First-principles data

| Crystal | Symmetry | Case | measured | Theory | Average volume per atom [Å^3/atom] |
|---|---|---|---|---|---|
| BaMg₂Au₂ | I4/mmm | - | - | r²SCAN | 25.3 |
| ScBC | P6₃/mmc | - | - | PET-OMat-S (machine-learned potential) | 9.0 |
| Cr₂Mn | Cmcm | +0.8% isotropic strain within the (010) plane | - | GGA-PBEsol | 11.0 |
| Zr₂CB | P4mm | - | - | SevenNet-l3i5 (machine-learned potential) | 13.9 |
| Zr2N | P42/mnm | - | - | rev-vdW-DF2 | 16.0 |
| gray tin (Sn) | - | - | volume = 34.19 Å³/atom (diffraction) | HSE | 35.2 |
| SrCa₂AgN | P4/mmm | - | - | PET-OMAD-S (machine-learned potential) | 24.1 |
| ScZrIn | I4mm | - | - | HSE12 | 23.0 |